Formula, Symmetry, Case, Method, Remark, Result, expt.
Ge3Sn3N8, P-6, -, DFT (PBE), -, effective mass of electrons 0.17 m_e, -
Ta₂O₅, "Pmmn, No. 59", "+2.25% biaxial strain in the (001) plane, other dimensions held", PET-OMat-S (machine-learned potential), without LO-TO splitting, highest phonon wavenumber at q = 0 (without LO–TO splitting) 885 cm^-1, -
GaP, "P6̄m2, No. 187", -, DFT (PBE), -, volume 18 Å^3/atom, GaP (F-43m): volume 20.24 Å³/atom (diffraction)
Al₂NBr, "R3m, No. 160", at 1 GPa, DFT (PBEsol), -, volume 18 Å^3/atom, -